DFT results

compound & space group & case & experiment & theory & result \\
\hline
In4SeS3 & Cm & - & - & PET-MAD-S 1.6+D3(BJ) (machine-learned potential) & GH 15.70 GPa; Young's modulus E in the Hill approximation 40.37 GPa; VRH Poisson's ratio 0.286 \\
cubic intermetallic Ta₇Ni & #200 & - & - & SevenNet-0 (machine-learned potential) & GH 48.15 GPa; Young's modulus E in the Hill approximation 133.9 GPa; elastic constant C11 282.2 GPa; elastic constant C12 165.6 GPa; elastic constant C44 42.37 GPa; VRH Poisson's ratio 0.391 \\
orthorhombic copper cobalt tin telluride (CuCoSnTe₄) & #74 & - & - & PET-OMat-S (machine-learned potential) & GH 22.84 GPa; Young's modulus E in the Hill approximation 60.18 GPa; VRH Poisson's ratio 0.317; longitudinal sound velocity vl (polycrystalline) 3.563 km/s; transverse wave speed cT in a polycrystalline solid 1.843 km/s; Debye temperature derived from elastic moduli 206.0 K \\
rhombohedral intermetallic V₄Mo & #166 & - & - & PET-OMat-S (machine-learned potential) & GH 26.11 GPa; Young's modulus E in the Hill approximation 74.79 GPa; elastic constant C11 217.1 GPa; elastic constant C12 159.4 GPa; elastic constant C13 172.2 GPa; elastic constant C33 208.7 GPa \\
hexagonal gadolinium oxide (Gd₂O₃) & #194 & - & Gd2O3 (C2/m): Young's modulus 157 GPa (powder, sonic resonance); Gd2O3 (monoclinic, C2/m): shear modulus 58 GPa (polycrystal, 293 K, zero porosity, read from graph) & DFT-r2SCAN & GH 54.68 GPa; Young's modulus E in the Hill approximation 144.8 GPa; elastic constant C11 232.4 GPa; elastic constant C12 140.2 GPa; elastic constant C13 82.67 GPa; elastic constant C33 186.4 GPa \\
tetragonal intermetallic Ti₃Ni₂Zn & #123 & - & - & PET-OMat-S (machine-learned potential) & GH 37.46 GPa; Young's modulus E in the Hill approximation 103.0 GPa; elastic constant C11 168.4 GPa; elastic constant C12 120.7 GPa; elastic constant C13 124.5 GPa; elastic constant C33 153.4 GPa \\
tetragonal cerium zinc nitride (Ce₃ZnN) & #123 & on the lattice of La3ZnN & - & SevenNet-0 (machine-learned potential) & GH 14.84 GPa; Young's modulus E in the Hill approximation 37.72 GPa; elastic constant C11 48.05 GPa; elastic constant C12 11.36 GPa; elastic constant C13 23.34 GPa; elastic constant C33 35.24 GPa \\
Sc2Se3 & R-3 & - & - & SevenNet-l3i5 (machine-learned potential) & GH 25.61 GPa; Young's modulus E in the Hill approximation 64.98 GPa; elastic constant C11 85.35 GPa; elastic constant C12 31.06 GPa; elastic constant C13 28.59 GPa; elastic constant C33 74.68 GPa \\
orthorhombic zirconium boride (Zr₃B₄) & #71 & - & - & PET-OMat-S (machine-learned potential) & GH 160.9 GPa; Young's modulus E in the Hill approximation 373.7 GPa; VRH Poisson's ratio 0.162; longitudinal sound velocity vl (polycrystalline) 8.027 km/s; transverse wave speed cT in a polycrystalline solid 5.100 km/s; Debye temperature derived from elastic moduli 726.2 K \\
tetragonal ordered CdSn₀.₅Si₀.₅As₂ & #121 & - & - & PET-MAD-S 1.6 (machine-learned potential) & GH 28.02 GPa; Young's modulus E in the Hill approximation 72.33 GPa; elastic constant C11 79.05 GPa; elastic constant C12 44.88 GPa; elastic constant C13 45.76 GPa; elastic constant C33 88.87 GPa \\
full-Heusler TiFe₂Si & - & - & - & DFT-PBEsol & GH 157.4 GPa; Young's modulus E in the Hill approximation 390.6 GPa; elastic constant C11 473.0 GPa; elastic constant C12 140.0 GPa; elastic constant C44 151.7 GPa \\
triclinic ordered Ta₀.₅Nb₀.₅Pt₇ & #2 & - & - & SevenNet-0 (machine-learned potential) & GH 44.22 GPa; Young's modulus E in the Hill approximation 124.8 GPa; VRH Poisson's ratio 0.412; longitudinal sound velocity vl (polycrystalline) 3.874 km/s; transverse wave speed cT in a polycrystalline solid 1.501 km/s; Debye temperature derived from elastic moduli 201.5 K \\